Formula; Space group; Case; Functional; Remark; Result; experiment
Pb3SnO4; Pm; sheet, 1 layer; vdW-DF-C09; doubtful: it includes the strain energy of another functional's geometry; energy of formation -1.17 eV per atom; -
ZnInAl3; P-1; -; DFT (PBEsol); -; "density 4.817 g/cm³; mean distance to the nearest neighbour 2.741 Å; lattice constant a 5.228 Å; lattice constant b 5.597 Å; lattice constant c 6.538 Å; mean distance from Zn to its 12 nearest neighbours 2.997 Å"; -
monoclinic Mg3SnPb2S3Se3; Cm; -; PET-OMat-S (machine-learned potential); -; bulk modulus 51 GPa; -
orthorhombic TiNiGe; Pnma; neutral H_i center, supercell of 24 atoms; DFT (PBEsol); doubtful; "net spin moment of the cell 0.338 μB; largest spin moment on one atom 0.023 μB"; -
stannite copper cadmium tin selenide; -; Sb_Sn center, 1-in-4 replacement; DFT (PBEsol); -; substitution energy 1.09 eV; -
zinc(II) selenide; -; (1 1 0)-oriented surface, 17.9 Å slab; DFT (PBEsol); -; electron affinity 4.08 eV; electron affinity 4.12 eV ((110) face, photoemission ionisation energy minus band gap)
hexagonal NbWS2Te2; P-6m2; neutral W_Te center, supercell of 24 atoms; rev-vdW-DF2; -; density of states within about 0.4 eV of the Fermi level 0.345 states/eV per atom; -
monoclinic InAl5N6; C2/m; -; DFT (PBE); doubtful; mean electron mass 0.36 electron masses; -
monoclinic In3GaSe3S; Cm; nanosheet, layer number N = 1; HSE06@PBE; -; computed band gap 2.26 eV; -
cubic Pb4Te3S; Pm-3m; -; DFT (r2SCAN); -; energy of formation -0.50 eV per atom; -
trigonal HfMoSi2C4; P3m1; neutral V_Si center (site 1 of 2), supercell of 32 atoms; DFT-LDA; -; density of states within about 0.4 eV of the Fermi level 0.374 states/eV per atom; -
trigonal In3GaS4; P3m1; Pb_In center (site 3 of 3), 1-in-12 replacement; DFT-LDA; -; computed gap between filled and empty levels 0.000 eV; -